Simulation summary

In the lab, Mg2Si (Fm-3m) shows a thermal conductivity of 7.9 W/(m K) (300 K). With Boltzmann equation in r2SCAN, we obtain for antifluorite Mg2Si (temperature: 300) an average lattice thermal conductivity at 300 K (r2SCAN) of 12.44 W/m-K, a lattice thermal conductivity along the least conductive direction at 300 K (BTE, r2SCAN) of 12.44 W/m-K, a highest-to-lowest directional ratio of lattice thermal conductivity κl at 300 K obtained by solving the BTE with r2SCAN force constants of 1.00, a mean phonon Γ/ω at 300 K (r2SCAN BTE) of 1.40 % and a wave-like tunneling fraction of the lattice thermal conductivity at 300 K from the Boltzmann transport equation with r2SCAN of 1.00 %.
Calculations on Nb3W [#67] with r²SCAN yield a shear elastic modulus of 40 GPa and a Young's modulus E of 113 GPa.
Calculations on AlF6LiMg [#150] with DD-r2SCANH yield a theoretical Eg of 14.69 eV.
With HSE, we obtain for Al2GeSe [#122] a theoretical Eg of 1.81 eV.
Calculations on AgScS2 [P-3m1] with r2SCAN+rVV10 yield an incompressibility of 82 GPa.
With r²SCAN, we obtain for Fe2CoNi [Fm-3m] a volume of 11.5 A^3/atom.
With r²SCAN, we obtain for FeZrTe [F-43m] a ρ of 8.21 g/cm3, an E_hull (compound itself excluded from the hull) of 250 meV atom⁻¹ and an E_coh per atom of 4.65 eV atom⁻¹.
Calculations on Ge4SiTi11 [#97] with r²SCAN yield a formation energy per atom of -0.56 eV atom⁻¹.
With r²SCAN, we obtain for CdGeSe4Zn (101) [#82] a γ_surf of 0.30 J/m^2.
With GGA-PBEsol, we obtain for HfWN3 [R-3] a ρ of 11.62 g/cm3, an E_hull (compound itself excluded from the hull) of 235 meV atom⁻¹ and a total DOS at the Fermi energy of 0.50 per eV per atom.
With r²SCAN, we obtain for Ag4CdGe2MgTe8 [#81] a ρ of 5.60 g/cm3, an E_hull (compound itself excluded from the hull) of 2 meV atom⁻¹ and an E_coh per atom of 2.78 eV atom⁻¹.
With phonons at Γ and the response to a field (r2SCAN), we obtain for wurtzite AlSb [P63mc] (temperature: 900, bands: hse06, carriers: electrons, doping: 19) an ε_static as supplied to AMSET of 11.4 and a ħω_po of 41 meV.